Simulation summary

Within r²SCAN, tetragonal YLaSb<sub>2</sub>Te<sub>2</sub> (#99) (remark: doubtful: it includes the strain energy of another functional's geometry) is found to have a heat of formation of -1.37 eV/atom.
Within PBE, a 2D sheet of NbSeI<sub>2</sub> (in-plane ε<sub>xx</sub> = ε<sub>yy</sub> = +2.4%) is found to have an E<sub>vac</sub> − E<sub>CBM</sub> of 4.36 eV.
alpha-germanium(II) sulfide was studied in LDA, where its calculated band-gap energy equals 0.63 eV. Experiment gives it a band gap of 1.59 eV (single crystal, room-temperature absorption).
hexagonal NbMoN<sub>2</sub> (#187) was studied in PBE, where its DOS near E<sub>F</sub> (about ±0.2 eV) equals 0.419 states/eV per atom.
orthorhombic In<sub>3</sub>Na<sub>5</sub>O<sub>4</sub> (#25) was studied in PBE, where its volume per atom equals 18.7 Å3/atom.
trigonal CuIn (#164) was studied in r²SCAN, where its DOS near E<sub>F</sub> (about ±0.2 eV) equals 0.338 states/eV per atom.
InGaAl2N4 (Pm) (+1.5% shear strain between [001] and [010]) was studied in PBE, where its elastic strain energy equals 0.775 meV/atom and its tangential stress equals 1.365 GPa.
monoclinic NbW<sub>3</sub>S<sub>3</sub>Se<sub>5</sub> (#6) was studied in GFN1-xTB (tight binding), where its lowest Γ-point phonon frequency excluding acoustic modes (imaginary reported as negative) equals 16.71 1/cm.